DFT results

* Al2SbBi, (110) slab, ≈9 Å thick, Bi → As substitution at the outermost Bi sites: GGA-PBEsol computed bandgap energy 0.64 eV
* Na2ScSbSeS3 in Pm: HSE computed bandgap energy 2.02 eV
* CeCu2Si2(100) slab in I4/mmm, 8.1 Å thick: r²SCAN computed bandgap energy 0.00 eV [expt.: bulk CeCu2Si2 (I4/mmm): band gap = 0 eV (a metal, no gap)]
* ordered TaTe1.75S0.25 in Pm: OFR2 computed bandgap energy 0.00 eV
* PbSi3C2Ge2 in Fmm2: GFN1-xTB (tight binding) computed bandgap energy 0.00 eV
* ZrPt2Se4Te2 in Cm, isolated sheet, layer count 1: HSE06+D3(BJ) computed bandgap energy 0.47 eV
* Nb4Mo3Cr in P4/mmm: GGA-PBEsol computed bandgap energy 0.00 eV
* Cr2Rh2C in R-3m: HSE computed bandgap energy 0.00 eV
* MgCd3S2Se2 in R3m, (11-20) surface, 6.3 Å film: HSE computed bandgap energy 2.75 eV
* Zr2Ni7(001) slab in C2/m, 11.9 Å thick: HSE computed bandgap energy 0.00 eV
* LaSbO2Te in I4mm: HSE computed bandgap energy 1.33 eV
* BaRhTeO6, (11-20) slab, around 8 Å in thickness, indices relative to the ordered structure's axes, outermost O exchanged for Se: HSE computed bandgap energy 0.00 eV
* ordered SrMg0.5Zn0.5Bi2(100) slab in I-4m2, 4.5 Å thick: HISS computed bandgap energy 1.00 eV
* Sr2OPo(100) slab in P4/nmm, 9.6 Å thick: HISS computed bandgap energy 2.13 eV
* Cd2OS(110) slab in I-42d, 7.7 Å thick: GGA-PBEsol computed bandgap energy 1.07 eV
* Ni2Cu3 in C2/m: HSE computed bandgap energy 0.00 eV
* MgHgZnTe3 in Imm2: WC computed bandgap energy 0.70 eV
* Hf3Mn2Ag(110) slab in P4/mmm, 4.4 Å thick: PBEsol+DMFT computed bandgap energy 0.00 eV
* Zr8C2SO in C2/m: HSE computed bandgap energy 0.00 eV
* HfFeIrGa(110) slab in F-43m, 6.5 Å thick: HSE03 computed bandgap energy 0.00 eV
* Ti6C5O(010) slab in C2/m, 13.6 Å thick: vdW-DF3-opt1 computed bandgap energy 0.00 eV
* CdTe(001) slab in Pnma, 7.7 Å thick: HSE (remark: doubtful: the cells may differ in a second way, such as a distortion that only some of them made, so their differences needn't come from the stated change) computed bandgap energy 2.22 eV [expt.: bulk CdTe (zinc blende, F-43m): band gap = 1.5 eV]
* guanajuatite (Bi2Se3): HSE computed bandgap energy 1.53 eV [expt.: Bi2Se3 (tetradymite type, R-3m): band gap = 0.28 eV]
* Mn3Pt(311) slab in Pm-3m, 6.5 Å thick: HSE computed bandgap energy 0.00 eV [expt.: bulk Mn3Pt (cubic L1_2, Pm-3m): band gap = 0 eV (metallic, no gap)]